Formula & Space group & System & Functional & Remark & Result & measured \\
\hline
AlScIn4N6 & P3m1 & at p = 5 GPa & r²SCAN & - & computed minimum direct band gap 1.176 eV & - \\
ZrTiCrN3 & Imm2 & +0.5% isotropic strain within the (001) plane & PBE & - & V/N 10.4 Å3/atom & - \\
Ga5P3As2 & R3m & +1.2% isotropic strain within the (0001) plane & PET-MAD-S 1.6+D3(BJ) (machine-learned potential) & - & elastic strain energy 3.095 meV atom⁻¹; mean in-plane stress (negative in compression) 1.960 GPa & - \\
CSi2O6 & C222 & - & PBEsol & - & ρ_calc 2.583 g cm⁻³; mean nearest-neighbour distance 1.486 Å; lattice constant a 4.907 Å; b 8.160 Å; c 5.273 Å; mean bond length between the C site and its 4 nearest neighbours 1.377 Å & - \\
TiMoCo & Ima2 & - & PET-OMat-S (machine-learned potential) & - & formation energy from the elements -0.16 eV/atom & - \\
CuCsI3 & P63/mmc & - & PBE & - & V/N 38.7 Å3/atom & - \\
Mn3Ge & P63/mmc & +2.4% biaxial strain in the (10-10) plane & PBE & - & N(E) within ~0.2 eV of EF 0.803 states/eV per atom; spin polarisation near the Fermi level 6.63 %; maximum local spin moment 1.792 μB; elastic strain energy 8.750 meV atom⁻¹; mean in-plane stress (negative in compression) 5.090 GPa & unstrained Mn3Ge (D0_19, P63/mmc): ordered moment 2.4 μB (for Mn, 77 K, composition Mn3.4Ge) \\
CdS & P63mc & - & r²SCAN & - & ρ_calc 4.700 g cm⁻³; mean nearest-neighbour distance 2.549 Å; lattice constant a 4.167 Å; c 13.58 Å; mean bond length between the Cd site and its 4 nearest neighbours 2.550 Å & CdS (hexagonal, P63mc): density 4.82 g/cm³ (298 K) \\
ZrO2 & Pca21 & - & HSE06@PBE & - & computed band-gap energy 5.87 eV & ZrO2 (P21/c): band gap 5.5 eV \\
AlGaCu3Ce & P2/m & - & LDA & - & lattice constant a 4.990 Å; b 4.095 Å; c 5.068 Å; ρ_calc 7.742 g cm⁻³; mean nearest-neighbour distance 2.557 Å; conventional unit-cell parameter β 117.7 degrees & - \\
Ge & Cmcm & - & GFN1-xTB (tight binding) & - & V/N 26.0 Å3/atom & Ge (Fd-3m): volume 22.63 Å³/atom (298 K, diffraction) \\
GeBr4 & P21/c & - & rev-vdW-DF2 & - & V/N 34.3 Å3/atom & volume 34.68 Å³/atom (93 K, diffraction) \\
Al & I4/mmm & - & CHGNet 0.3.0 (machine-learned potential) & - & largest normal-mode wavenumber at the simulation cell's Brillouin-zone center 328.6 1/cm & - \\
ZnBeO2 & P3m1 & -1% [1-100] uniaxial strain & GW (G0W0 from PBE) & - & computed band-gap energy 4.01 eV & - \\
HfZr3N4 & C2/m & - & PBEsol & - & N(E) within ~0.2 eV of EF 0.306 states/eV per atom & - \\
Zr4HfSe10 & R-3m & - & MACE-MPA-0 (machine-learned potential) & - & V/N 23.7 Å3/atom & - \\
MoTiN2 & P-3m1 & +0.5% isotropic strain within the (0001) plane & PBE & - & V/N 10.0 Å3/atom & - \\
NbGaSr3O7 & I4mm & -1% isotropic strain within the (001) plane & PBEsol & - & V/N 13.3 Å3/atom & - \\
ZrW2 & Fd-3m & +2.4% uniaxial strain along [111] & PBEsol & - & lattice constant a 7.603 Å; ρ_calc 13.88 g cm⁻³; mean nearest-neighbour distance 2.823 Å; shortest W nearest-neighbour distance 2.660 Å; maximum distance from W to its first-shell neighbors 2.716 Å; mean transverse strain ε_trans -0.700 % & unstrained ZrW2 (C15 (Cu2Mg type), Fd-3m): a = 7.61 Å; unstrained ZrW2 (Cu2Mg type, Fd-3m): density 14.31 g/cm³ \\
AlAuSe2 & - & nanosheet & RPBE & doubtful & electron affinity χ 4.59 eV & - \\
AlGaInSb3 & P3m1 & - & SCAN & doubtful: it includes the strain energy of another functional's geometry & formation energy from the elements -0.15 eV/atom & - \\
In3AgNi & P3m1 & +1% (10-10) biaxial strain, out-of-plane dimension fixed & PBE & - & mean nearest-neighbour distance 2.762 Å; shortest Ni nearest-neighbour distance 2.722 Å; maximum distance from Ni to its first-shell neighbors 3.144 Å & - \\
Pd8GeSi3 & Pm & - & PET-OMat-S (machine-learned potential) & - & formation energy from the elements -0.65 eV/atom & - \\
NaLiClBr & R3m & -2.25% uniaxial strain along [0001] & PBE & - & total (electronic + ionic) dielectric constant 12.2 & - \\